Task: estimate the LDA result for 1T-TiS2 in P-3m1.
Answer: enthalpy of formation -1.4 eV/atom
Measurements on it find a formation enthalpy of -407 kJ/mol (powder, thermochemical tables of Kubaschewski et al.).

Q: What does PBEsol give for CeB6 in Pm-3m?
A: The enthalpy of formation is -0.5 eV/atom.
In experiments on it, the formation enthalpy is -351.46 kJ/mol (298 K).

Task: estimate the vdW-DF3-opt2 result for TiP-type MoC.
Answer: enthalpy of formation 0.0 eV/atom
When MoC (phase not stated) is measured, the formation enthalpy is -28.5 kJ/mol (298.15 K).

Q: What does PBEsol give for V4Ba2Te3O18 in #15?
A: The enthalpy of formation is -2.1 eV/atom.

Q: What does MS2 give for AgPdI3O9 in #2?
A: The enthalpy of formation is -0.3 eV/atom.

Task: estimate the optB88-vdW result for hexagonal InSc3 in #194.
Answer: enthalpy of formation -0.3 eV/atom

Q: What does PBE+D3 give for CrOCl in #59?
A: The enthalpy of formation is -1.6 eV/atom.
When it is measured, the formation enthalpy is -566.47 kJ/mol (298 K).

Q: What does PBE give for Ni2TiIn intermetallic in #225?
A: The enthalpy of formation is -0.3 eV/atom.
Experiment gives Ni2TiIn (Fm-3m) a formation enthalpy of -114 kJ/mol (by high-temperature direct reaction calorimetry).

Task: estimate the MS2 result for Ag2KSbS4 in #121.
Answer: enthalpy of formation -0.4 eV/atom

Q: What does r2SCAN+rVV10 give for Heusler SnCuRh2?
A: The enthalpy of formation is -0.4 eV/atom.

Q: What does r2SCAN0 give for FeK2Ge3Se8 in #4?
A: The enthalpy of formation is -0.8 eV/atom.

Task: estimate the HSE06 result for Nb2K3AsSe11 in #9.
Answer: enthalpy of formation -0.8 eV/atom

Task: estimate the HSEsol result for defect chalcopyrite ZnGa2S4 in I-4.
Answer: enthalpy of formation -0.9 eV/atom

Task: estimate the vdW-DF-cx result for the iron aluminum silicide Fe3Al2Si4 in #63.
Answer: enthalpy of formation -0.5 eV/atom

Q: What does PBE give for CsCl-type LuPd in Pm-3m?
A: The enthalpy of formation is -0.9 eV/atom.

Q: What does HSE06+D3 give for FeNbSb half-Heusler?
A: The enthalpy of formation is -0.1 eV/atom.